Simulation summary

Calculations on LiBaGe (space group Pnma) with the learned potential PET-MAD, at its own relaxed structure and not DFT's yield a MLIP-relaxed volume of 27.55 Å³/atom, a MLIP formation energy (MLIP-relaxed structures) of -0.466 eV per atom and a MLIP energy above competing phases (MLIP-relaxed structures) of 97 meV/atom.
Calculations on thorium ruthenium boride (ThRu3B2) (space group P6/mmm) with DFT (PBE) yield a mean atomic volume of 14 Å³/atom. In experiments on it, the volume is 13.54 Å³/atom (diffraction).